Calculated properties

When Sb2RuFeO6 in #25 is calculated with AM05 (remark: doubtful), the DOS near EF (about ±0.2 eV) is 0.545 states/eV per atom, the electron spin polarization in an energy window around EF is -17.41 % and the maximum site-projected spin moment is 3.520 μ_B.

We ran PBE+D3(BJ) on hcp Mg in P63/mmc (+1.5% biaxial strain in the (10-10) plane) and found that its V/N is 22.0 A^3/atom. Measurements on unstrained Mg (P63/mmc) find a volume of 23.79 Å³/atom (diffraction).

We ran PBEsol on ZrSiC2 in #186 (+3% biaxial strain in the (0001) plane, other dimensions held) and found that its softest optical mode frequency at q = 0 (negative if unstable) is 43.50 cm⁻¹.

We ran PET-OMat-S (machine-learned potential) on the In-Ni-Ag compound In2NiAg in #216 (remark: without LO-TO splitting) and found that its highest Γ-point phonon frequency is 143 cm⁻¹.

We ran LDA on B1 silicon carbide and found that its D_calc is 4.145 g/cm3, its average nearest-neighbor distance ⟨dNN⟩ is 2.003 Å, its lattice parameter a is 4.005 Å and its shortest Si–X distance (X any atom) is 2.003 Å. As measured, SiC (6H, P63mc) has a density of 3.21 g/cm³.

When the indium aluminum phosphide In2AlP3 in #156 (+0.8% uniaxial strain along [0001]) is calculated with HSE06, the theoretical E_gap is 1.84 eV.

We ran LDA on the Fe-Co-Pd compound FeCo2Pd in #99 (+3.6% biaxial strain in the (110) plane) and found that its total magnetic moment per atom is 1.60 μB/atom.

We ran PBE on the strontium manganese iron oxide Sr2MnFeO6 in #225 and found that its ΔHf is -2.06 eV atom⁻¹.

When a 2D sheet of VSeTe (+1% biaxial strain in its plane) is calculated with PBEsol, the EA is 5.18 eV.

We ran PBEsol on wurtzite cadmium sulphide in #186 and found that its directional harmonic mean hole mass ⟨1/mh*⟩⁻¹ is 0.306 m₀, its polycrystalline shear modulus in the Voigt-Reuss-Hill approximation is 16.74 GPa, its Young's modulus (Voigt–Reuss–Hill average) is 46.07 GPa, its C11 is 85.82 GPa and its C12 is 53.49 GPa. In experiments on it, the hole mass is 0.8 m_e (wurtzite), the shear modulus is 15 GPa, the Young's modulus is 41 GPa (polycrystal, 298 K), the C11 is 86.5 GPa (greenockite, single crystal, 298 K) and the C12 is 50.4 GPa (greenockite, single crystal, 298 K, constant electric field).

We ran PET-MAD-S 1.6 (machine-learned potential) on Si in C2/m (remark: without LO-TO splitting) and found that its highest Γ-point phonon frequency is 534 cm⁻¹. Measurements on Si (diamond cubic, Fd-3m) find a highest zone-centre phonon of 520.4 cm⁻¹ (Raman spectroscopy).

We ran PBE on caesium cadmium bromide in #194 (+2% uniaxial strain along [11-20], other dimensions held) and found that its strain energy is 0.765 meV per atom and its σ (uniaxial, tension positive) is 0.320 GPa.